Computed values

| Formula | Space group | System | observed | Method | Result |
|---|---|---|---|---|---|
| PtSbTe | P213, cubic | NSP calculation | - | r2SCAN+rVV10 | mass per unit volume 10.40 g/cm^3; cohesive energy 4.24 eV/atom; N(EF) 0.427 per eV per atom |
| calcite-type GaBO3 | - | - | - | r2SCAN | magnetic moment per atom 0.00 μB/atom |
| SnS3 | P21/m, monoclinic | - | - | r2SCAN+rVV10 | magnetic moment per atom 0.00 μB/atom |
| ordered Sn0.75Si0.25 | P-1, triclinic | - | - | r2SCAN | ΔHf 0.07 eV/atom |
| CoTeO4 | P21/c | - | band gap 2.42 eV (dirutile-type monoclinic, optical absorption spectroscopy) | HSE06 | calculated energy band gap 1.78 eV |
| SrAg2F4 | R-3m, rhombohedral | - | - | r2SCAN+rVV10 | ΔHf -2.42 eV/atom |
| Ca2MgMn2P2O2 | I4/mmm, tetragonal | (112) surface plane | - | r2SCAN | surface energy 1.49 J/m2 |
| Mn4Ge | I4/m, tetragonal | (310) surface plane | - | r2SCAN | surface energy 1.58 J/m2 |
| CuTaO3 | R-3c, rhombohedral | - | - | r2SCAN | magnetic moment per atom 0.00 μB/atom |
| epsilon-Fe2N | - | - | Fe2N (ζ, Pbcn): bulk modulus 162 GPa | r2SCAN | bulk modulus B0 170 GPa |
| YScAl2O6 | Pmc21, orthorhombic | - | - | r2SCAN | ΔHf -3.58 eV/atom |
| WMn2B4 | Immm, orthorhombic | (112) surface plane | - | r2SCAN | WF 4.75 eV |
| FeCoP | F-43m | - | - | r2SCAN | cell volume per atom 11.6 Å³ per atom |
| Mg6Ni3Fe2O12 | C2/m | - | - | r2SCAN+U | calculated Eg^dir 1.85 eV |
| CrMnAsF | Pmmn, orthorhombic | - | - | r2SCAN+rVV10 | cell volume per atom 14.2 Å³ per atom |
| FeO | C2/c, monoclinic | - | FeO (wüstite, Fm-3m): density 5.745 g/cm³ (actual composition about Fe0.95O) | r2SCAN+U | mass per unit volume 5.79 g/cm^3; decomposition energy ΔEd (compound minus competing phases) 10 meV atom⁻¹ |